{"formula": "AsGeHg2P3Sn", "sg": "#1", "xc": "PET-MAD-S 1.6 (machine-learned potential)", "polycrystalline shear wave velocity [km/s]": 2.169, "ΘD (elastic) [K]": 248.0}
{"formula": "ZrSe2", "sg": "R-3m", "case": "at 2 GPa", "xc": "r2SCAN0", "theoretical minimum vertical band gap [eV]": 2.616, "experiment": "ZrSe2 (P-3m1) at ambient pressure: smallest direct gap = 1.61 eV"}